## AlVO4 (F-43m, no. 216)
hybrid DFT (HSE06) results
enthalpy of formation: -2.7 eV/atom

## HfTaMo4 (Cmmm, no. 65)
hybrid DFT (HSE06) results
cell volume per atom: 17 Å³/atom

## InAl3N4 (P3m1, no. 156)
DFT (PBEsol) results
lowest optical phonon frequency at Γ (imaginary shown as negative): 93.95 cm^-1
mean phonon thermal conductivity κph at a temperature of 300 K: 89.21 W/(m K)
κL (⊥ c, 300 K): 114.3 W/(m K)
c-axis κ_lat at 300 K: 38.94 W/(m K)
isotopically pure lattice thermal conductivity κ_pure at 300 K, averaged over x, y and z: 89.70 W/(m K)

## antiperovskite Li3OBr (Pm-3m, no. 221)
DFT (PBEsol) results
cell volume per atom: 12 Å³/atom
experiment: volume 13.35 Å³/atom (diffraction)

## Ag5Cu (Pmmm, no. 47)
DFT (PBEsol) results
cell volume per atom: 16 Å³/atom

## LuAl2Si2 (P-3m1, no. 164), (0001) plane strained biaxially by +0.8%
PET-OMat-S (machine-learned potential) results
lowest optical phonon frequency at Γ (imaginary shown as negative): 142.6 cm^-1

## Sc2RhZn (P4/mmm, no. 123)
DFT (PBEsol) results
remark: doubtful
phonon contribution to the basal-plane electrical resistivity at 300 K: 16.32 micro-ohm cm

## H4GeNCl3 (R3, no. 146), pressure: 2 GPa
vdW-DF2 results
remark: without LO-TO splitting
highest-frequency Γ mode without LO–TO splitting: 3280 cm^-1